Computed values

crystal, symmetry, case, measured, method, remark, highest Γ-point phonon frequency [1/cm]
CuPbO2, -, sheet, -, PBE, without LO-TO splitting, 497
HfSiO4, #65, -, "HfSiO4 (I41/amd): highest zone-centre phonon 1022 cm⁻¹ (powder, Raman spectroscopy)", PBE, without LO-TO splitting, 831
RuCoAl2, Fm-3m, -0.8% uniaxial strain along [111], -, PET-OMat-S (machine-learned potential), without LO-TO splitting, 348
ScAl3O6, #8, -, -, SevenNet-l3i5 (machine-learned potential), without LO-TO splitting, 778
clausthalite (PbSe), -, -, zone-centre TO phonon 44 cm⁻¹ (300 K), PBE, without LO-TO splitting, 32
Pb2NiSe2Te, P3m1, -, -, MACE-MPA-0 (machine-learned potential), doubtful: it relaxed to a cell whose proportions differ from the given one's by over 8%; without LO-TO splitting, 145
YLu3Ni4Sb4, #215, at 3 GPa, -, PBEsol, without LO-TO splitting, 231
ZrPdS4, #10, -, -, rVV10, without LO-TO splitting, 321
Li2CuO2, #71, -, -, PBEsol, without LO-TO splitting, 615
Mn3NiSb3As5, #6, -, -, PET-OMat-S (machine-learned potential), not the ground state; without LO-TO splitting, 316
Sr2PbSnO6, #225, -, -, PBEsol, without LO-TO splitting, 771
zinc-blende BP, F-43m, -1% uniaxial strain along [110], "unstrained BP (zinc blende, F-43m): highest zone-centre phonon 794 cm⁻¹ (300 K, Raman scattering)", PBE, without LO-TO splitting, 812